First-principles data

| crystal | space group | theory | volume [Å³ per atom] | observed |
|---|---|---|---|---|
| RbSO2F | P21/m | DFT-r2SCAN | 19 | volume = 19.16 Å³/atom (diffraction) |
| Mn2CoInC | P4/mmm | DFT-r2SCAN | 13 | - |
| Ca3Pt2Sn7 | Cmmm | DFT-r2SCAN | 26 | - |
| PbCePuO2 | I4mm | DFT-r2SCAN | 22 | - |
| LaInSe2 | R-3m | r2SCAN+rVV10 | 31 | - |
| BaLaCo4P4 | P4/mmm | DFT-r2SCAN | 17 | - |
| MgTiF6 | R-3 | DFT-r2SCAN | 13 | - |
| Sr2VO4 | P21/c | r2SCAN+U | 15 | Sr2VO4 (I4/mmm): volume = 13.22 Å³/atom (diffraction) |
| MgZn14Ga | Amm2 | DFT-r2SCAN | 15 | - |
| K3PrPm2O6 | C2/m | DFT-r2SCAN | 18 | - |
| LiNi(SO4)2 | P1 | r2SCAN+U | 12 | - |
| CrPt5As | P4/mmm | DFT-r2SCAN | 16 | - |
| CoPuO4 | Cmmm | r2SCAN+U | 12 | - |
| Er4I5 | C2/m | r2SCAN+rVV10 | 33 | volume = 34.12 Å³/atom (diffraction) |
| RbFeOsO6 | P312 | r2SCAN+U | 16 | - |
| C10H8Cl2HgN2S2 | C2/c | r2SCAN+rVV10 | 14 | - |